{"compound": "Hf₂Zr₂CN₃", "space_group": "P6̄m2, no. 187", "system": "neutral V_N defect (next to 6 Hf), 32-atom supercell, referenced to the pure elements", "method": "DFT-PBE", "remark": "doubtful: it includes the strain energy of another functional's geometry", "E_form [eV]": 4.23}
{"compound": "CuPt-ordered In₀.₅Ga₀.₅P", "space_group": "R3m, no. 160", "system": "neutral Ga_In defect, 28-atom host supercell", "method": "HSE06@PBE", "theoretical largest eigenvalue gap in the neighborhood of the Fermi level [eV]": 1.688, "theoretical energy gap between occupied and unoccupied states [eV]": 1.688, "lab value": "undoped In0.5Ga0.5P (CuPt-ordered, R3m): band gap = 1.85 eV (298 K, ordered alloy, smallest gap observed)"}
{"compound": "MgZn₄SSe₄", "space_group": "R3m, no. 160", "system": "(112̄0)-oriented surface, thickness t = 8.1 Å", "method": "DFT-PBE", "avg. NN distance rNN [Å]": 2.406, "separation of the film's two opposite outermost atomic planes [Å]": 6.812, "minimum nearest-neighbour distance [Å]": 2.281}
{"compound": "GeSiC", "space_group": "P3m1, no. 156", "method": "DFT-PBE", "E_form [eV atom⁻¹]": 0.45}
{"compound": "LaYAl₂O₆", "space_group": "R32, no. 155", "system": "neutral V_Al defect, 40-atom supercell, referenced to the pure elements", "method": "MACE-MPA-0+D3(BJ) (machine-learned potential)", "E_form [eV]": 11.75}
{"compound": "magnesium metagermanate", "space_group": "R32, no. 155", "method": "HSE06@PBE", "theoretical largest eigenvalue gap in the neighborhood of the Fermi level [eV]": 4.776, "theoretical energy gap between occupied and unoccupied states [eV]": 4.776, "lab value": "MgGeO3 (Pbca): optical gap = 5.68 eV (polycrystal, 295 K, diffuse reflectance)"}
{"compound": "PtCuAl4", "space_group": "I422", "system": "(100) surface, 9.1 Å film", "method": "DFT-PBEsol", "remark": "doubtful", "DOS within ~0.2 eV of EF [states/eV per atom]": 0.340}
{"compound": "alpha-tin monoxide", "method": "PBE+D3(BJ)", "cell volume per atom [Å³/atom]": 17.5, "lab value": "volume = 18.13 Å³/atom (296 K, diffraction)"}